{"compound": "LaPtIn", "space_group": "#189", "system": "gap: HSE06", "method": "Meep, on PBEsol", "best focus (BF) difference between two pitches on the photomask [nm]": 12.8, "contrast of the reticle's dense line/space pattern [%]": 93.6}
{"compound": "Cr23C6-type Co20Al3B6", "system": "(111) surface plane", "method": "r2SCAN", "surface energy γ [J/m²]": 2.28}
{"compound": "ErCrTeO6", "space_group": "#163", "method": "Boltzmann equation in r2SCAN+U", "remark": "without scattering by spins", "r2SCAN+U Boltzmann-transport phonon thermal conductivity anisotropy factor (highest/lowest direction) at room temperature": 1.19, "lowest directional κ_L at room temperature (r²SCAN+U) [W/m-K]": 11.1, "directionally averaged κ_L at room temperature (BTE, r2SCAN+U) [W/m-K]": 12.54}
{"compound": "AgSn2Te3", "space_group": "#71", "method": "r2SCAN+rVV10", "shear modulus [GPa]": 22, "Young's modulus E [GPa]": 58}
{"compound": "LiBaSb", "space_group": "#194", "method": "r2SCAN+rVV10", "shear modulus [GPa]": 26, "Young's modulus E [GPa]": 62}
{"compound": "Au2SiTe2Se", "space_group": "Imm2", "method": "r2SCAN+rVV10, with independent particles", "k (film, λ = 365 nm)": 1.80, "film refractive index at 365 nm": 2.96}
{"compound": "Ag2Al2Te3S", "space_group": "#5", "method": "r2SCAN+rVV10", "shear modulus [GPa]": 17, "Young's modulus E [GPa]": 46}
{"compound": "W2NiP3", "space_group": "#12", "method": "r2SCAN", "magnetic moment [μ_B/atom]": 0.00}
{"compound": "K2TeO3", "space_group": "P-3", "method": "r2SCANh", "atomic volume [Å^3/atom]": 20.0, "experiment": "volume = 20.11 Å³/atom (diffraction)"}
{"compound": "Ba2ThSe4", "space_group": "Pbam", "system": "(101) surface", "method": "r2SCAN+rVV10", "surface energy γ [J/m²]": 0.67}
{"compound": "Nb2O2(Se2O5)(SeO3)2", "space_group": "#7", "method": "r2SCAN", "ΔH_f [eV per atom]": -1.53}
{"compound": "ThPd", "space_group": "#62", "method": "r2SCAN", "D_calc [g/cc]": 11.51, "decomposition energy (negative if stable) [meV atom⁻¹]": -35, "energy of cohesion [eV per atom]": 5.79, "density of states at the Fermi level [per eV per atom]": 0.83}
{"compound": "Na3HfNbSi3O12", "space_group": "#9", "method": "HSE06", "total (electronic + ionic) dielectric constant": 12.3}
{"compound": "AlSiO3", "space_group": "#162", "method": "r2SCAN0", "calculated VBM–CBM gap [eV]": 7.90}
{"compound": "Li2TiCl6", "space_group": "#162", "method": "r2SCAN+rVV10", "shear modulus [GPa]": 11, "Young's modulus E [GPa]": 28}
{"compound": "MgGa2SiAs4", "space_group": "#121", "system": "(102) surface plane", "method": "r2SCAN", "surface energy γ [J/m²]": 0.71}